DFT results

Q: What does SevenNet-0 (machine-learned potential) give for AlMn2Nb (#225) (under biaxial strain of +1% in the (001) plane)?
A: The cell volume per atom is 13.7 Å³/atom.

Q: What does MACE-MPA-0 (machine-learned potential) give for Cr2Ta4N3 (#12)?
A: The cell volume per atom is 12.2 Å³/atom.

Task: estimate the DFT (r2SCAN) result for Ti2AlCuO6 (#146).
Answer: cell volume per atom 9.8 Å³/atom

Task: estimate the r2SCAN+rVV10 result for ordered AlP0.5As0.5 (#156).
Answer: cell volume per atom 21.6 Å³/atom

Q: What does DFT (PBEsol) give for ordered Si2.5Ge0.5C2 (#160)?
A: The cell volume per atom is 11.9 Å³/atom.

Q: What does GFN1-xTB (tight binding) give for SnSi7 (Pm)?
A: The cell volume per atom is 23.0 Å³/atom.

Q: What does DFT (PBE) give for Co7Fe6V2Ta11 (#166)?
A: The cell volume per atom is 13.9 Å³/atom.

Q: What does PET-OMat-S+D3(BJ) (machine-learned potential) give for BaCaHf2O6 (Pmm2) (at 4 GPa)?
A: The cell volume per atom is 13.8 Å³/atom.

Q: What does PET-OMat-S (machine-learned potential) give for Ba3B2As4 (#19)?
A: The cell volume per atom is 32.6 Å³/atom.

Task: estimate the DFT (r2SCAN) result for Au2Pb (Fd-3m).
Answer: cell volume per atom 21.9 Å³/atom
Measurements on it find a volume of 20.75 Å³/atom (diffraction).

Task: estimate the DFT (PBEsol) result for ordered Hf0.5Zr0.5SiO4 (#38).
Answer: cell volume per atom 11.2 Å³/atom

Task: estimate the MACE-MPA-0 (machine-learned potential) result for GaAgOS (#160).
Answer: cell volume per atom 14.8 Å³/atom

Q: What does DFT-LDA give for WSTe (P-6m2) (at 3 GPa)?
A: The cell volume per atom is 19.4 Å³/atom.

Q: What does DFT-LDA give for Co6MoAl (#123)?
A: The cell volume per atom is 10.6 Å³/atom.

Q: What does PET-OMAD-S (machine-learned potential) give for ordered Sn0.2Si0.8C (#160)?
A: The cell volume per atom is 11.4 Å³/atom.

Task: estimate the DFT (r2SCAN) result for BiZnCu6 (#25) (under biaxial strain of -1% in the (010) plane).
Answer: cell volume per atom 13.9 Å³/atom